At the PBEsol level, tetragonal Cs2SnCdI6 in P4/m (+0.75% biaxial strain in the (100) plane) (remark: doubtful: it includes the strain energy of another functional's geometry) shows an energy relative to the unstrained cell of 2.104 meV/atom.

According to PBE, tetragonal BiSi2TaO8 in I-4m2 has a hole mass (harmonic mean over directions) of 0.594 m_e.

At the LDA level, monoclinic CuBiCl4 in C2/m (remark: without LO-TO splitting) shows a highest zone-center phonon of 242 cm-1.

According to PBEsol, hexagonal Al3V3N8 in P-6 (-0.8% uniaxial strain along [1-100]) has a mean transverse strain of 0.298 %.

At the PBEsol level, orthorhombic NbVN2 in Pmm2 shows a volume of 9.5 Å³/atom.

According to PW91, rhombohedral MgAl in R-3m has a density of states within about 0.2 eV of the Fermi level of 0.418 states/eV per atom and a mean Fermi velocity of 11.55 10⁵ m/s.

At the PBE level, a freestanding sheet of Hf2SnTiS8 shows an electron affinity of 5.78 eV.

According to MACE-MPA-0 (machine-learned potential), monoclinic TaNb2N3 in Cm has a volume of 10.9 Å³/atom.

According to PBE+D3(BJ), BiSbS3 in Cm has a calculated band gap of 0.41 eV.

According to TPSS, tetragonal KLaSn2O6 in P4/mmm (remark: doubtful: it includes the strain energy of another functional's geometry) has a formation energy of -2.24 eV/atom.

According to PBEsol, tetragonal SrZrO3 in I4/mcm has a calculated band gap of 3.71 eV.

At the r2SCAN+rVV10 level, trigonal Sc2Ge2Te5 in P-3m1 (-0.5% biaxial strain in the (11-20) plane) shows a lattice constant a of 4.158 Å, a lattice constant c of 17.00 Å, a density of 5.676 g/cm³, a mean distance to the nearest neighbour of 2.900 Å, a shortest distance from Sc to its first shell of neighbours of 2.834 Å and a longest distance from Sc to its first shell of neighbours of 3.075 Å.

According to PBE, orthorhombic KLaHf2O6 in Pmm2 has a hole mass (harmonic mean over directions) of 1.664 m_e.

According to rev-vdW-DF2, trigonal PbGe2SnTe5 in P3m1 (at 0.5 GPa) (remark: doubtful) has a lattice constant c of 17.10 Å and a longest distance from Te to its first shell of neighbours of 3.123 Å.

According to MACE-MPA-0 (machine-learned potential), Fe2CoNi2 in R-3m (+0.75% biaxial strain in the (0001) plane) has a volume of 11.6 Å³/atom.

According to r²SCAN, cubic perovskite PbSnO3 (at 2.5 GPa) has a volume of 13.3 Å³/atom. As measured, PbSnO3 (Fd-3m) at ambient pressure has a volume of 15.39 Å³/atom (diffraction).

According to PBE, 2H-SiC in P63mc has a lattice constant a of 3.092 Å, a lattice constant c of 5.074 Å, a density of 3.170 g/cm³, a mean distance to the nearest neighbour of 1.893 Å, a shortest distance from C to its first shell of neighbours of 1.893 Å and a longest distance from C to its first shell of neighbours of 1.907 Å. In experiments on it, a = 3.08, c = 5.05 Å (2H (wurtzite)) and the density is 3.2 g/cm³ (2H wurtzite, single crystal, X-ray density, X-ray diffraction).

According to PBE, Zr2NbN3 in Immm has a density of 7.527 g/cm³, a mean distance to the nearest neighbour of 2.255 Å, a lattice constant a of 3.209 Å, a lattice constant b of 4.528 Å, a lattice constant c of 9.638 Å and a mean distance from the Zr site to its 6 nearest neighbours of 2.266 Å.

According to optB86b-vdW, orthorhombic Sn2CdO3 in Cmm2 (on the lattice of Sn2CuO3) has a calculated band gap of 0.00 eV.

According to PET-OMAD-S (machine-learned potential), trigonal Sn7Si5 in P3m1 (at 0.5 GPa) has a volume of 27.7 Å³/atom.

At the PBEsol level, NbW3Si8 in Cmmm (+1% uniaxial strain along [010]) shows a calculated band gap of 0.00 eV.

At the PBEsol+U level, tetragonal VO2 in P42nm (remark: not the ground state; doubtful: the cell isn't fully relaxed) shows a largest spin moment on one atom of 0.993 μB.

According to GW (G₀W₀@LDA), rock salt BaS in Fm-3m (+1% uniaxial strain along [110]) has a calculated band gap of 3.49 eV. In the lab, unstrained BaS (NaCl type, Fm-3m) shows a band gap of 3.81 eV (single crystal, 2 K, indirect, X conduction band to Gamma valence band).

At the LDA level, tetragonal PtBi2 in I4/mmm (+2% biaxial strain in the (001) plane) shows a calculated band gap of 0.00 eV. In the lab, unstrained PtBi2 (β, Pa-3) shows a band gap of 0 eV (a metal, no gap).